Calculated properties

Pb2Si6C5Ge3 (P3m1); rev-vdW-DF2; density 5.610 g/cc; mean nearest-neighbor separation 2.112 Å; a 3.206 Å; c-axis length 28.62 Å; mean radius of the first coordination shell around the lead site 2.316 Å
trigonal SnHfS₃Se (No. 156); rev-vdW-DF2; density 5.638 g/cc; mean nearest-neighbor separation 2.590 Å; a 3.680 Å; c-axis length 11.86 Å; average of the 6 shortest interatomic distances from the Sn site 2.593 Å
rhombohedral iron palladium (FePd) (No. 166); DFT (PBEsol); density 10.18 g/cc; mean nearest-neighbor separation 2.642 Å; a 2.668 Å; c-axis length 12.88 Å; d_min(Pd–any atom) 2.642 Å
cubic In₂IrLi (No. 225); DFT (PBE); density 10.24 g/cc; mean nearest-neighbor separation 2.826 Å; a 6.527 Å; average of the 8 shortest interatomic distances from the Ir site 2.826 Å; vs experiment: a = 6.464 Å (diffraction)
tetragonal tungsten phosphide (WP) (No. 109); DFT (PBEsol); density 12.46 g/cc; mean nearest-neighbor separation 2.448 Å; a 3.211 Å; c-axis length 11.10 Å; average of the 6 shortest interatomic distances from the W site 2.451 Å; vs experiment: WP (MnP-type, Pnma): density 12.3 g/cm³
cubic AuPd (No. 221); DFT (PBEsol); density 15.96 g/cc; mean nearest-neighbor separation 2.737 Å; a 3.160 Å; average of the 8 shortest interatomic distances from the Au site 2.737 Å
trigonal Re₂ZrO₈ (No. 164); PBE+D3(BJ); density 5.342 g/cc; a 5.904 Å; c-axis length 6.092 Å
Zr3TiZnAl3 (Pm); DFT (PBE); density 5.277 g/cc; mean nearest-neighbor separation 2.884 Å; a 5.988 Å; unit-cell parameter b 3.005 Å; c-axis length 8.183 Å; conventional unit-cell parameter β 90.15 deg